Within LDA, Cd3Be3S5Se in P3m1 is found to have a directional harmonic mean hole mass ⟨1/m_h*⟩⁻¹ of 0.537 m₀. Within LDA, ordered Sn0.25Ge0.125Si0.625 in Pm is found to have a frequency of the lowest Γ-point optical mode (negative values denote imaginary frequencies) of 30.30 1/cm. CaCuP in P63/mmc (uniaxially strained by +3% along [0001], zero transverse strain) was studied in PBEsol (remark: without LO-TO splitting), where its highest phonon wavenumber at q = 0 (without LO–TO splitting) equals 303 1/cm. cubic hafnium dioxide (at a pressure of 4 GPa) was studied in PBE, where its static ε_r equals 35. When HfO2 (Fm-3m) at ambient pressure is measured, the static permittivity is 22 (single crystal, 298 K, stabilized with 15% yttria). indium(III) arsenide (InAs) in P63/mmc was studied in PBEsol, where its ΔH_f equals 0.0 eV atom⁻¹. As measured, InAs (F-43m) has a formation enthalpy of -58.6 kJ/mol (298 K). Within r2SCAN, hafnium germanate (HfGeO4) in I41md is found to have a C13 of 157.8 GPa, a C33 of 503.4 GPa, a C44 of 118.4 GPa, an isotropic Poisson ratio (VRH) of 0.293, a longitudinal sound speed in the polycrystalline material of 6.817 km s⁻¹ and a polycrystalline transverse sound velocity of 3.690 km s⁻¹. Within PBEsol, GaAlO3 in R3c is found to have a theoretical direct band gap of 4.255 eV. In experiments on GaAlO3 (alloy, R-3c), the band gap is 6.45 eV (film, XPS energy-loss onset). HgSiO3 in C2/m was studied in mBJ, where its theoretical energy gap equals 1.6 eV. platinum silicide (PtSi) in Fm-3m was studied in SevenNet-0 (machine-learned potential), where its mean atomic volume equals 16 Å³/atom. In the lab, PtSi (Pnma) shows a volume of 14.95 Å³/atom (diffraction). GaY2BP4 in Pm was studied in PBEsol, where its ΔH_f equals -0.7 eV atom⁻¹. ordered InTe0.125S0.125Se0.75 in R3m ((0001) in-plane biaxial strain of -3%) was studied in PBE+D3(BJ) (remark: without LO-TO splitting), where its highest phonon wavenumber at q = 0 (without LO–TO splitting) equals 276 1/cm. Within PET-OMat-S (machine-learned potential), Ti7Nb2 in P-6m2 (-1.6% [0001] uniaxial strain) is found to have an energy difference ΔE with respect to the unstrained lattice of 2.831 meV/atom and a σ (uniaxial, tension positive) of -3.133 GPa. HfGe2SiO8 in Pm ((001) in-plane biaxial strain of +1.6%) was studied in SevenNet-0 (machine-learned potential), where its mean atomic volume equals 10 Å³/atom. Within PBEsol, TaMoCo2 in Cmmm (remark: without LO-TO splitting) is found to have a highest phonon wavenumber at q = 0 (without LO–TO splitting) of 265 1/cm. Within PBE0, HgMgSeTe in Pmm2 (on the lattice of HgCdSeTe) is found to have a theoretical energy gap of 1.7 eV. ordered W0.5Mo0.5O3 in P4/mmm was studied in revPBE, where its ΔH_f equals -1.8 eV atom⁻¹.